DFT results

* BaCaTi2O6 in Amm2, No. 38, under biaxial strain of -1% in the (001) plane: TASK calculated smallest direct gap 3.432 eV
* Ge3Si3N8 in P-6, No. 174: PBE calculated smallest direct gap 3.270 eV
* Ca2Nb2O7 (calcium pyroniobate) in Cmc21, No. 36: PBEsol calculated smallest direct gap 3.143 eV
* WZ gallium arsenide: HSE06 calculated smallest direct gap 1.271 eV [measured: GaAs (cubic, F-43m): band gap 1.4 eV (298 K)]
* GaAlN2 in P4/mmm: PW91 calculated smallest direct gap 2.260 eV
* PAsO4 in Pnma, No. 62, under biaxial strain of -1.6% in the (001) plane: HSE06@PBE calculated smallest direct gap 6.348 eV
* YAlO3 (yttrium orthoaluminate) in Pm-3m, No. 221, using the LaAlO3 cell parameters: PBE calculated smallest direct gap 3.342 eV
* Cd2SSe in R3m, No. 160, under biaxial strain of +2% in the (0001) plane: HSE06@PBE calculated smallest direct gap 1.540 eV
* Ga4Br7 in R-3m, No. 166, under biaxial strain of -0.75% in the (0001) plane: HSE06@PBE calculated smallest direct gap 2.961 eV
* Zn2Sc2S5 in P-3m1, No. 164: PBE+D3(BJ) calculated smallest direct gap 1.714 eV
* GeSi2N4 in Imma, No. 74, -1.2% strain applied along the [100] axis: PBE0@PBE calculated smallest direct gap 3.943 eV
* GeSi3 in P3m1, No. 156, under 2 GPa: GW (G0W0 from LDA) calculated smallest direct gap 1.217 eV
* WMoSe2Te2 in P3m1, No. 156, shear strain of +6.75% between the [11-20] and [0001] directions: HSE06@PBE calculated smallest direct gap 1.757 eV
* Mg3P2 (magnesium phosphide) in P-3m1, No. 164, (0001) in-plane biaxial strain of +1%, no out-of-plane cell relaxation: PBE0@PBE calculated smallest direct gap 3.046 eV [measured: unstrained Mg3P2 (Ia-3): band gap 1.6 eV (approximate value)]
* WMo2S6 in Cm, -1.5% uniaxial strain along [010]: HSE06@PBE calculated smallest direct gap 2.113 eV
* CsNaF2 in P4/mmm: mBJ calculated smallest direct gap 8.442 eV
* chalcopyrite MgSiAs2 in I-42d: PBEsol calculated smallest direct gap 1.063 eV [measured: optical gap 1.83 eV (at an unstated temperature)]
* AlBN2 in P3m1, No. 156, under 8 GPa: GW (G0W0 from PBE) calculated smallest direct gap 6.767 eV
* ZnO in F-43m, -1.5% biaxial strain in the (111) plane, other dimensions held: GW (G0W0 from PBE) calculated smallest direct gap 1.766 eV [measured: unstrained ZnO (zinc blende, F-43m): band gap 3.27 eV]
* orthorhombic calcium titanate, (001) in-plane biaxial strain of +2%, no out-of-plane cell relaxation: LDA calculated smallest direct gap 2.189 eV [measured: unstrained CaTiO3 (orthorhombic perovskite, Pnma): smallest direct gap 3.5 eV (Gamma-Gamma, approximate)]
* MgS (magnesium sulfide) in F-43m, No. 216: PBEsol calculated smallest direct gap 3.329 eV
* Cd7S5Se2 in R3m, No. 160, +2% axial strain along [1-100] at fixed cross-section: PBEsol calculated smallest direct gap 0.486 eV
* rutile HfO2 in P42/mnm: GW (G0W0 from PBE) calculated smallest direct gap 5.690 eV [measured: HfO2 (phase not stated): smallest direct gap 5.9 eV]
* GaAl3Sb2As2 in Pm, No. 6, +1% strain applied along the [010] axis: HSE06@PBE calculated smallest direct gap 0.980 eV